In experiments on unstrained BN (P63/mmc), the volume is 9.04 Å³/atom (diffraction). We ran rev-vdW-DF2 on hexagonal boron nitride (uniaxial strain ε = +1.6% along [112̄0]) and found that its volume is 9.0 Å3/atom.
When tetragonal Sc₃Ta₃Cd₂ in P4̄m2 ((100) biaxial strain, ε = -1%) is calculated with PBE, the volume is 20.0 Å3/atom.